monoclinic IrSbP (P21/c), under biaxial strain of +3% in the (001) plane by DFT-PBEsol => volume 19.2 A^3/atom
tetragonal RbLiTe (P4/nmm) by DFT-PBEsol => volume 31.4 A^3/atom
NaNbS2 (P-6m2) by DFT-PBEsol => volume 17.6 A^3/atom; vs lab value: NaNbS2 (P63/mmc): volume = 17.81 Å³/atom (diffraction)
Ga7Sb5As2 (R3m) by DFT-HSE06 => volume 27.2 A^3/atom
hexagonal Ru2Ir (P-6m2) by HISS => volume 13.3 A^3/atom
trigonal In4Al2PAs5 (P3m1) by PET-MAD-S 1.6 (machine-learned potential) => volume 26.1 A^3/atom
hexagonal SrPdSb (P-6m2), +1% [1-100] uniaxial strain by DFT-r2SCAN => volume 27.2 A^3/atom
tetragonal Co2FeZn (P4/mmm) by DFT-HSE06 (remark: doubtful: it relaxed to a cell whose proportions differ from the given one's by over 8%) => volume 12.4 A^3/atom
monoclinic ScVO4 (P2/c), at p = 3 GPa by DFT-r2SCAN => volume 10.0 A^3/atom; vs lab value: ScVO4 (I41/amd) at ambient pressure: volume = 11.72 Å³/atom (diffraction)
ScZrZnCd (I4/mmm) by DFT-HSE06 => volume 20.3 A^3/atom
SnGeSi (P3m1), -2% biaxial strain in the (0001) plane by SevenNet-l3i5 (machine-learned potential) => volume 25.4 A^3/atom
orthorhombic BeCdO2 (Pmn21) by DFT-r2SCAN => volume 10.2 A^3/atom
tetragonal Ni7PdSi4 (I-42m) by HSE12 => volume 12.4 A^3/atom
orthorhombic AgGeNO (Pmc21) by DFT-r2SCAN => volume 14.9 A^3/atom
tetragonal CuAl (P42/mmc) by PET-OMAD-S (machine-learned potential) => volume 13.2 A^3/atom; vs lab value: CuAl (C2/m): volume = 14.03 Å³/atom (diffraction)
cubic IrPdCuGa (F-43m) by PET-MAD-S 1.6 (machine-learned potential) => volume 13.4 A^3/atom